InGa4P3As2 (R3m), (11-20) surface, 7.9 Å film; DFT-PBEsol; conduction band minimum below the vacuum level 4.10 eV
Sc4InN5 (I4/mmm, No. 139), (1 1 0) surface plane, 6.8 Å thick film; DFT (r2SCAN); conduction band minimum below the vacuum level 2.57 eV
TiClF (P63/mmc, No. 194), (11-20) surface plane, 8.1 Å thick film; DFT (r2SCAN); conduction band minimum below the vacuum level 3.82 eV
Sb4Se3Te3, sheet; DFT (r2SCAN); conduction band minimum below the vacuum level 4.76 eV
HfZrO4 (Pmmn), (100) surface, 5.3 Å film; DFT (LDA); conduction band minimum below the vacuum level 2.42 eV
Li4GeSiS6 (Cm), (010) surface, 5.9 Å film; PBE+D3; conduction band minimum below the vacuum level 3.43 eV
GaAlNAs (P3m1, No. 156), (11-20) surface plane, 5.3 Å thick film; DFT-PBE; conduction band minimum below the vacuum level 4.45 eV
Sb4S3Te3 (Cm, No. 8), sheet, layer count 1; revPBE+D3 (remark: doubtful); conduction band minimum below the vacuum level 4.71 eV
AlN, (10-10) surface plane, 13.5 Å thick film; DFT-PBEsol; conduction band minimum below the vacuum level 2.98 eV; vs lab value: AlN (wurtzite, P63mc): electron affinity = 1.9 eV (298 K)
gamma-InSe (R3m, No. 160), sheet, 2L; PBE+D3(BJ); conduction band minimum below the vacuum level 4.60 eV; vs lab value: InSe (layered, R3m): electron affinity = 4.45 eV (few layers)
diamond cubic Si (Fd-3m), (110) surface, 7.7 Å film, hydrogen-capped; DFT (LDA); conduction band minimum below the vacuum level 3.75 eV
GaAl4Sb5 (Imm2, No. 44), (1 0 0) surface plane, 4.4 Å thick film; DFT-PBEsol; conduction band minimum below the vacuum level 3.79 eV
Ga2AlSb3 (P3m1, No. 156), (11-20) surface plane, 6.6 Å thick film; DFT (LDA); conduction band minimum below the vacuum level 4.71 eV
InScN2 (Cm, No. 8), (0 1 0) surface plane, 5.3 Å thick film; DFT-PBEsol; conduction band minimum below the vacuum level 3.46 eV
CuZn2As2O8 (P-1), (001) surface, 6.3 Å film; DFT-PBEsol; conduction band minimum below the vacuum level 6.47 eV
SrH2 (Fm-3m, No. 225), (1 1 1) surface plane, 13.5 Å thick film; HSE06@PBE; conduction band minimum below the vacuum level 2.34 eV
HgAs2O6 (P-31m, No. 162), (11-20) surface plane, 9.9 Å thick film; DFT-PBE; conduction band minimum below the vacuum level 5.33 eV
MgSn3O4, sheet; PBE+D3 (remark: doubtful); conduction band minimum below the vacuum level 2.49 eV
CaCl2 (R-3m, No. 166), sheet, 2L; DFT (LDA); conduction band minimum below the vacuum level 2.73 eV
AlP, (110) film, with a thickness of about 10 Å; DFT-PBEsol; conduction band minimum below the vacuum level 4.81 eV
CuPt-ordered In2AsSb, (11-20) surface plane, 9.1 Å thick film; hybrid DFT (HSE06); conduction band minimum below the vacuum level 3.87 eV
CdZnS2 (P3m1), (11-20) surface, 9.8 Å film; revPBE; conduction band minimum below the vacuum level 3.85 eV
SiHfO4 (P4/nbm, No. 125), (1 0 0) surface plane, 7.5 Å thick film; DFT-PBEsol; conduction band minimum below the vacuum level 3.57 eV
MoSi3C4 (P3m1, No. 156), (11-20) surface plane, 6.2 Å thick film; DFT-PBEsol; conduction band minimum below the vacuum level 4.89 eV
CdZnO2 (R3m), (11-20) surface, 5.1 Å film; DFT-PBE; conduction band minimum below the vacuum level 4.59 eV
MgZn3S2Se2 (P3m1, No. 156), (11-20) surface plane, 10.0 Å thick film; PBEsol+D3(BJ); conduction band minimum below the vacuum level 3.60 eV
Cs3BrI2 (P4/mmm, No. 123), (1 1 0) surface plane, 9.4 Å thick film; DFT (LDA); conduction band minimum below the vacuum level 1.83 eV
MgFeF4 (Cmmm, No. 65), (1 0 0) surface plane, 6.7 Å thick film; DFT (r2SCAN); conduction band minimum below the vacuum level 4.40 eV
In3AlGaP5 (Cm), (010) surface, 8.1 Å film; AM05; conduction band minimum below the vacuum level 3.94 eV
vacancy-ordered double perovskite Cs2HfCl6, (1 1 1) surface plane, 17.8 Å thick film; DFT-PBEsol; conduction band minimum below the vacuum level 2.66 eV
15R-ZnS, (11-20) surface plane, 7.6 Å thick film; DFT-PBEsol; conduction band minimum below the vacuum level 3.54 eV; vs lab value: ZnS (cubic, F-43m): electron affinity = 3.9 eV (298 K)
rock-salt SrS, (1 1 0) surface plane, 4.2 Å thick film; SCAN; conduction band minimum below the vacuum level 1.64 eV